Calculated properties

Within PBE+D3, neutral V_O (4-fold site) in CuGaGe2O6 (R3) (40-atom cell) is found to have a density of states within about 0.4 eV of the Fermi level of 0.162 states/eV per atom.
Within DFT (r2SCAN), In substituting for Ge (site 5 of 5) in GeC (Cm) (1 in 15) is found to have a lattice constant a of 5.630 Å, a lattice constant b of 3.252 Å, a lattice constant c of 13.46 Å, a mean distance from the doped site to its 4 nearest neighbours of 2.171 Å and a change in volume per atom of 2.355 %.
ordered InSb0.5P0.5 (P-4m2) was studied in SCAN (remark: doubtful: the result may owe much to the strain of another method's geometry), where its calculated band gap equals 0.00 eV.
Al_Co in FeCoPtNi (Pmmm) (1 in 8) was studied in DFT (PBEsol) (remark: doubtful), where its net spin moment of the cell equals 42.06 μB.
The (100) surface of rutile VO2 (P42/mnm) (9.1 Å film) was studied in DFT (PBE), where its work function equals 5.71 eV. In experiments on VO2 (P21/c), the work function is 4.81 eV.
a rhombohedral tetraaluminium tricarbide(10-11) slab (R-3m) (11.5 Å film) was studied in DFT (PBEsol), where its calculated smallest direct gap equals 1.529 eV.
epsilon-Au3In was studied in DFT (PBEsol), where its density of states within about 0.2 eV of the Fermi level equals 0.305 states/eV per atom.
Within DFT (PBEsol), the (110) surface of MnCoNi2 (F-43m) (4.0 Å film) is found to have a work function of 4.74 eV.
Within DFT (LDA), a rock-salt lutetium monobismuthide(001) slab (9.3 Å film) (remark: doubtful) is found to have a work function of 4.15 eV.
A neutral Al vacancy (site 1 of 3) in Ga3Al3PSb5 (P3m1) (36-atom cell) was studied in DFT (r2SCAN) (remark: doubtful: the moment doesn't fit the electron count, so bands are partly filled on this k-mesh), where its calculated gap between filled and empty levels equals 0.000 eV.
A two-dimensional structure of germanium(II) iodide was studied in DFT (r2SCAN), where its electron affinity equals 3.52 eV.
Within SevenNet-l3i5 (machine-learned potential), Li2CuO2 (Immm) is found to have a formation energy of -1.38 eV per atom. When Li2CuO2 (Immm) is measured, the formation enthalpy is -778.2 kJ/mol (powder, 298 K, oxide melt drop solution calorimetry).
Within DFT (PBE), Cu substituting for Zn in ilmenite-type ZnSnO3 (R-3) (25% Cu) is found to have a net spin moment of the cell of 1.001 μB and a largest spin moment on one atom of 0.621 μB.
Neutral V_Se in CdI2-type platinum(IV) selenide (under -2% of biaxial strain in the (0001) plane, 27-atom cell, Se-rich) was studied in SevenNet-0 (machine-learned potential) (remark: doubtful: it includes the strain energy of another functional's geometry), where its formation energy equals 0.39 eV.
Within PET-OMat-S (machine-learned potential), a wurtzite-derived magnesium germanium nitride(100) slab (5.5 Å film) is found to have a surface energy of 1.47 J/m².
ordered ZnTe0.5Se0.5 (P-4m2) was studied in DFT (PBEsol), where its highest zone-centre vibration of the computed cell equals 197.4 cm⁻¹ and its energy of mixing from ZnTe and ZnSe in the F-43m structure equals 22.93 meV/atom.
A two-dimensional structure of SnSSe (P3m1) (2 layers) was studied in RPBE+D3, where its electron affinity equals 5.18 eV.
Al_Si in orthorhombic silicon(IV) selenide (Ibam) (under +1% of biaxial strain in the (100) plane, 12.5% Al) was studied in rev-vdW-DF2, where its calculated widest gap near the Fermi level equals 1.459 eV and its calculated gap between filled and empty levels equals 0.000 eV. When undoped SiSe2 (phase not stated) is measured, the band gap is 2.4 eV.
Within DFT (PBE), K4Bi2O5 (Amm2) is found to have a formation energy of -1.28 eV per atom.
a RuAl2(100) slab (I4/mmm) (6.2 Å film) was studied in DFT (r2SCAN), where its work function equals 4.20 eV.
a Li4RhH4(001) slab (I4/m) (8.1 Å film) was studied in PBE+rVV10L, where its calculated band gap equals 0.00 eV.
P substituting for O in CuO (P42/mmc) (1 in 16) was studied in DFT (PBEsol), where its lattice constant a equals 2.935 Å, its lattice constant c equals 5.136 Å, its mean distance from the doped site to its 4 nearest neighbours equals 2.160 Å and its change in volume per atom equals 3.314 %.
Within DFT (r2SCAN), the (0001) surface of β-Si3N4 (P63/m) (7.3 Å film) is found to have an ionization potential of 5.94 eV.
Within DFT (PBE), neutral Cd_i in CdHgSSe (R3m) (28-atom cell, from the pure elements) is found to have a formation energy of 1.04 eV.
Within PBE+D3(BJ), the (010) surface of GeSiN2O (Cc) (11.2 Å film) (remark: doubtful: it includes the strain energy of another functional's geometry) is found to have a surface energy of 1.96 J/m².
an AgSbSeTe(11-20) slab (P3m1) (8.5 Å film) was studied in DFT (PBE), where its calculated smallest direct gap equals 0.922 eV.
Within PBE+D3(BJ), 1T-stannic selenide is found to have a lattice constant a of 3.840 Å, a lattice constant c of 5.990 Å, a density of 6.007 g/cm³, a mean distance to the nearest neighbour of 2.730 Å and a mean spacing of the layers of 5.990 Å. Experimentally, it has a = 3.811, c = 6.137 Å (powder X-ray diffraction) and a density of 6.01 g/cm³ (trigonal).
Within PBE+D3(BJ), neutral V_Ru in RuPd4AlI2 (I4/mmm) (32-atom cell) is found to have a mean outward shift of the defect site's first shell of neighbours of -0.069 Å and a largest shift of a host atom of 0.196 Å.
Within DFT (LDA), As_Si (site 9 of 9) in ordered Ge0.1Si0.9 (R3m) (1 in 36) (remark: doubtful) is found to have a lattice constant c of 46.82 Å.
Within vdW-DF-cx, an ordered In0.2Al0.8Sb(100) slab (Imm2) (4.5 Å film) is found to have an electron affinity of 3.53 eV.
Within DFT (PBE), neutral V_Na in sodium bismuth disulfide (R-3m) (28-atom cell, from the pure elements) is found to have a formation energy of 2.99 eV.
LaCu2Ge2 (I4/mmm) was studied in DFT (PBE), where its formation energy equals -0.56 eV per atom.